DFT results

1. Ga4Al2P3As3 (P-4m2): r2SCAN meta-GGA lowest optical-branch frequency at the BZ center (negative for an imaginary mode) 61.43 cm^-1, orientationally averaged electronic relative permittivity εr,∞ 9.387, static refractive index n(0) averaged over directions 3.064
2. LiYPtSi (F-43m): r2SCAN50 calculated min. direct gap 3.886 eV
3. Cs2Co4Se3S (Amm2, #38): HSE06 hybrid DFT (remark: doubtful) average volume per atom 23.9 Å3/atom
4. D022 VPt3, +1.5% [110] uniaxial strain: PET-OMat-S (machine-learned potential) average volume per atom 15.0 Å3/atom [expt.: unstrained VPt3 (I4/mmm): volume = 14.36 Å³/atom (diffraction)]